tetragonal MgIn2Se4 (P-42m, no. 111)
functional: HSE06
volume: 28.8 Å3/atom

trigonal PbHg2S3 (P3m1, no. 156)
functional: MACE-MPA-0 (machine-learned potential)
volume: 29.9 Å3/atom

rhombohedral CSi7 (R-3m, no. 166)
functional: r²SCAN
volume: 18.5 Å3/atom

monoclinic Ag2CuIn4 (C2/m, no. 12), P = 3 GPa
functional: PET-OMat-S (machine-learned potential)
volume: 21.0 Å3/atom

rhombohedral BaLa2Cu (R-3m, no. 166)
functional: r²SCAN
volume: 38.6 Å3/atom

trigonal ZrTi4Se10 (P-3m1, no. 164)
functional: HSE06+D3(BJ)
volume: 20.9 Å3/atom

trigonal Ba2CoZnO2S2 (P3m1, no. 156), biaxial ε∥ = +2.4%, (0001) plane
functional: PBEsol
volume: 20.7 Å3/atom

monoclinic SnSe (P2_1/m, no. 11), uniaxial [100] strain of -3%
functional: rVV10
volume: 28.0 Å3/atom
expt.: unstrained SnSe (Fm-3m): volume 27.27 Å³/atom (diffraction)

rhombohedral C4H6N4O4 (R-3, no. 148), P = 4 GPa
functional: MACE-MPA-0+D3(BJ) (machine-learned potential)
volume: 8.5 Å3/atom
expt.: C4H6N4O4 (R-3) at ambient pressure: volume 9.41 Å³/atom (293 K, diffraction)

Rh3Pd2 (R-3m)
functional: SevenNet-l3i5 (machine-learned potential)
volume: 14.8 Å3/atom

cubic SrBaHfVO6 (F-43m, no. 216), spin polarization neglected
functional: PBEsol
volume: 12.7 Å3/atom

trigonal Zr2TiVS8 (P-3m1, no. 164)
functional: rev-vdW-DF2
volume: 20.1 Å3/atom

trigonal Ti4Al2CN (P-31m, no. 162), P = 5 GPa
functional: r²SCAN
volume: 13.1 Å3/atom

CrFe5Si2 (I4/mmm)
functional: PET-OMat-S (machine-learned potential)
volume: 10.8 Å3/atom

Nb3V (Cmcm), -1% uniaxial strain along [001]
functional: PBEsol
volume: 16.3 Å3/atom

trigonal InGaBi2 (P3m1, no. 156)
functional: r²SCAN
volume: 35.3 Å3/atom

orthorhombic W2B3 (Imm2, no. 44), biaxial ε∥ = +1%, (100) plane
functional: SevenNet-0 (machine-learned potential)
volume: 10.1 Å3/atom

tetragonal Pd5Cu4 (I4/mmm, no. 139)
functional: PET-MAD-S 1.6 (machine-learned potential)
volume: 13.5 Å3/atom

okayamalite (Ca2B2SiO7), uniaxial [100] strain of -1%
functional: PBEsol
volume: 10.0 Å3/atom
expt.: unstrained Ca2B2SiO7 (P-421m): volume 10.19 Å³/atom (diffraction)

tetragonal Pd12AuSn3 (P4/mmm, no. 123), uniaxial [001] strain of -1%
functional: r²SCAN
volume: 15.9 Å3/atom

tetragonal Fe6CoSi (P4/mmm, no. 123)
functional: PBEsol
volume: 10.8 Å3/atom

SrCu2GeSb2 (P-3m1), -2% biaxial strain in the (0001) plane
functional: r²SCAN
volume: 22.6 Å3/atom

HfNb2P (Cmcm)
functional: r²SCAN
volume: 17.4 Å3/atom

hexagonal Hf4N2AsS (P-6m2, no. 187)
functional: r²SCAN
volume: 14.7 Å3/atom

monoclinic Sc6SiC (P2/m, no. 10)
functional: MACE-MPA-0 (machine-learned potential)
volume: 21.8 Å3/atom

trigonal Se (P3221)
functional: r2SCAN+D3(BJ)
volume: 27.0 Å3/atom
expt.: volume 26.10 Å³/atom (diffraction)

cubic Cu3AsS4 (P-43m, no. 215)
functional: r²SCAN
volume: 18.2 Å3/atom
expt.: Cu3AsS4 (Pmn21): volume 18.27 Å³/atom (diffraction)

Cd5SeTe4 (I-4)
functional: PBEsol
volume: 32.9 Å3/atom

tetragonal Ta4Re (I4/m, no. 87), P = 10 GPa
functional: r²SCAN
volume: 16.6 Å3/atom

rhombohedral TlSbTe2 (R-3m, no. 166)
functional: PET-OMat-S (machine-learned potential)
volume: 35.0 Å3/atom
expt.: volume 32.93 Å³/atom (diffraction)

In3BP4 (Amm2)
functional: MACE-MPA-0 (machine-learned potential)
volume: 22.5 Å3/atom

tetragonal MnCu3Al2 (P4/mmm, no. 123)
functional: PBEsol
remark: not the ground state
volume: 12.8 Å3/atom